Calculated properties

| Compound | Symmetry | System | experiment | Method | Volume [Å3/atom] |
|---|---|---|---|---|---|
| In2PSb | R3m | - | - | PBEsol | 30 |
| monoclinic NiRh4 | C2/m, no. 12 | - | - | PBEsol | 13 |
| Ta3Sn | Pm-3n | -3.6% biaxial strain in the (001) plane | unstrained Ta3Sn (Pm-3n): volume 18.36 Å³/atom (diffraction) | PET-OMat-S (machine-learned potential) | 18 |
| Ca6CuAu2Bi3 | Immm | - | - | PBEsol | 26 |
| Sc2CoAg | P4/mmm | at 3 GPa | - | HSE06 | 18 |
| orthorhombic CdIn3Rh2 | Fmmm, no. 69 | - | - | MACE-MPA-0 (machine-learned potential) | 22 |
| monoclinic Mo6Nb4TiZr | C2/m, no. 12 | - | - | optPBE-vdW | 17 |
| hexagonal Cu2InPd3 | P-6m2, no. 187 | - | - | r2SCAN+SOC | 15 |